Simulation summary

CoFeNi in P2/m, #10, +1.6% uniaxial deformation along [001], cell otherwise fixed by DFT-PBE => net magnetic moment μ 1.65 μB per atom; vs experiment: unstrained Fe0.3333Co0.3333Ni0.3333 (alloy, Fm-3m): saturation moment per atom = 1.7 μB (5 K, SQUID magnetometry)
Ga2In3N6Sc in C2/m, #12, under uniaxial strain of +3% in the [001] direction by DFT-PBEsol => mean atomic volume 11.5 Å3/atom
MgZnSiO4 in I212121 by DFT-PBEsol => CBM effective mass 0.37 m0
BaMnCu2 in P4/mmm by SevenNet-l3i5 (machine-learned potential) => mean atomic volume 19.8 Å3/atom